Compound & Space group & Case & lab value & Theory & Remark & Result \\
\hline
Ga2BP2Sb & P3m1, #156 & - & - & GGA-PBE & - & formation energy 0.1 eV per atom \\
PdS2 & Pa-3, #205 & on the lattice of PdSe2 & - & GGA-PBE & - & density of states within about 0.4 eV of the Fermi level 0.627 states/eV per atom \\
TiWAlC & P-6m2, #187 & P-6m2 order with 0% unlike pairs & - & LDA & - & formation energy -0.4 eV per atom \\
alpha-Sn & Fd-3m, #227 & - & volume 34.19 Å³/atom (diffraction) & r²SCAN & - & volume 35 Å³ per atom \\
cubic BaTiO3 & - & +1.2% biaxial strain in the (001) plane & unstrained BaTiO3 (Pm-3m): volume 12.87 Å³/atom (diffraction) & GGA-PBE & - & volume 13 Å³ per atom \\
MgZn3O4 & Cm & - & Mg0.25Zn0.75O (alloy, wurtzite, P63mc): band gap 3.8 eV (film, 300 K, optical absorption) & GW (G₀W₀@PBEsol) & - & computed smallest direct gap 2.734 eV \\
ordered Sc0.8Ga0.2N & C2/m, #12 & +2% biaxial strain in the (100) plane, other dimensions held & - & GGA-PBE & - & mean distance to the nearest neighbour 2.253 Å; shortest distance from Ga to its first shell of neighbours 2.246 Å; longest distance from Ga to its first shell of neighbours 2.272 Å \\
MgZnF4 & Cmmm & - & - & PET-MAD-S 1.6 (machine-learned potential) & without LO-TO splitting & highest zone-center phonon 522 cm⁻¹ \\
α-Ta2C & - & -0.5% biaxial strain in the (0001) plane & unstrained Ta2C (P-3m1): volume 13.77 Å³/atom (293 K, diffraction) & PET-MAD-S 1.6 (machine-learned potential) & - & volume 14 Å³ per atom \\
Mg3Zn4O7 & Imm2, #44 & - & - & GGA-PBEsol & - & volume 12 Å³ per atom \\
InGaPAs & Pmm2, #25 & -1.2% uniaxial strain along [010] & - & GGA-PBE & - & longest distance from As to its first shell of neighbours 2.633 Å; mean transverse strain 0.289 % \\
ZnSiAs2 & P3m1, #156 & - & ZnSiAs2 (chalcopyrite, I-42d): density 4.7 g/cm³ & GGA-PBEsol & - & density 4.666 g/cm³; mean distance to the nearest neighbour 2.365 Å; lattice constant a 3.928 Å; lattice constant c 6.480 Å; mean distance from the As site to its first shell of neighbours 2.450 Å \\
Sc2TaNbO8 & P2, #3 & -1.5% uniaxial strain along [001] & - & GGA-PBE & - & energy relative to the unstrained cell 1.732 meV/atom; uniaxial stress, positive in tension -3.100 GPa \\
TiVGe4 & F222 & - & - & GGA-PBE & - & density of states within about 0.2 eV of the Fermi level 0.455 states/eV per atom \\
HfTiSe4 & P21/m & - & - & GGA-PBEsol & - & mean distance from the Se site to its first shell of neighbours 2.657 Å \\
NaTlSb2Se4 & C2/m, #12 & -1% uniaxial strain along [001] & - & SevenNet-0 (machine-learned potential) & without LO-TO splitting & highest zone-center phonon 164 cm⁻¹ \\